* NbVNi2 [P4/mmm]: r2SCAN energy of formation -0.14 eV/atom
* Rh2CuZn [Cm]: r2SCAN energy of formation -0.13 eV/atom
* Mn3Ni12Sn [P4/mmm]: r2SCAN energy of formation -0.17 eV/atom
* CsMnCrF6 [P312]: r²SCAN+U energy of formation -3.05 eV/atom
* Ti2Cu [Cmcm]: r2SCAN energy of formation -0.05 eV/atom; vs measured: Ti2Cu (I4/mmm): formation enthalpy -24.6 kJ/mol, or -0.08499 eV/atom (calorimetry)
* SrPd2AsH [Cmcm]: r2SCAN energy of formation -0.74 eV/atom
* Sr2SbO2Te2 [C2/m]: r²SCAN+rVV10 energy of formation -1.82 eV/atom
* Fe2Pd4Cu3 [C2/m]: r2SCAN energy of formation -0.12 eV/atom
* Pt3Zn7 [C2/m]: r2SCAN energy of formation -0.44 eV/atom
* Ir2MoGa [P4/mmm]: r2SCAN energy of formation -0.41 eV/atom
* HfZr3In2C2 [P3m1]: r2SCAN energy of formation -0.83 eV/atom
* MgZr3PdPt2In2 [Amm2]: r2SCAN energy of formation -0.83 eV/atom
* YSc2Sb [Cmcm]: r²SCAN+rVV10 energy of formation -0.76 eV/atom
* Fr2AuI5 [I4mm]: r²SCAN+rVV10 energy of formation -0.92 eV/atom
* RbCuGaF6 [C2]: r2SCAN energy of formation -2.61 eV/atom
* La2CuAu3Ge4 [P-4m2]: r2SCAN energy of formation -0.62 eV/atom
* CeNpS4 [P4/mmm]: r2SCAN energy of formation -1.94 eV/atom
* Na3CePr2S6 [C2/m]: r²SCAN+rVV10 energy of formation -2.07 eV/atom
* MnFeRhGe [Pmn21]: r2SCAN energy of formation -0.25 eV/atom
* SrGa3CmO7 [Cmm2]: r2SCAN energy of formation -2.62 eV/atom
* Ce3Pt3Bi4 [I-43d]: r²SCAN+rVV10 energy of formation -0.96 eV/atom
* CaIn2Bi [I-4m2]: r²SCAN+rVV10 energy of formation -0.42 eV/atom
* Ca2LaZn3 [Cmmm]: r2SCAN energy of formation -0.27 eV/atom
* TaFeGe [P4/nmm]: r2SCAN energy of formation -0.27 eV/atom
* K2MgPb [Cmcm]: r2SCAN energy of formation -0.24 eV/atom
* KLiSbBr6 [P312]: r²SCAN+rVV10 energy of formation -1.10 eV/atom
* Ni(NH3)4(NO2)2 [C2/m]: r²SCAN+U+rVV10 energy of formation -0.47 eV/atom
* RaTa2V2O11 [R-3m]: r2SCAN energy of formation -2.98 eV/atom
* Y4MgZnAl2 [R-3m]: r2SCAN energy of formation -0.39 eV/atom
* Ba2CuTeO6 [I4/mmm]: r²SCAN+U energy of formation -2.09 eV/atom
* NaAg2YCl6 [R3]: r²SCAN+rVV10 energy of formation -1.76 eV/atom
* Na3VSiO4(BO3) [P21/m]: r²SCAN+U energy of formation -2.55 eV/atom